Simulation summary

According to r2SCAN+rVV10, Sb10Se3 in R-3m has a theoretical bandgap energy of 0.0 eV. At the HSE06 level, Cd2GeSiAs4 in I-4 shows a theoretical bandgap energy of 0.9 eV. According to r2SCAN, KSbO3-type La3Ir3O11 has a theoretical bandgap energy of 0.0 eV. Experimentally, La3Ir3O11 (Pn-3) has a band gap of 0.06 eV (onset of infrared optical conductivity below about 50 K). At the r2SCAN+U level, brunogeierite (Fe2GeO4) shows a theoretical bandgap energy of 1.6 eV. As measured, it has an optical gap of 2.3 eV (spinel, single crystal, approximate, optical absorption edge).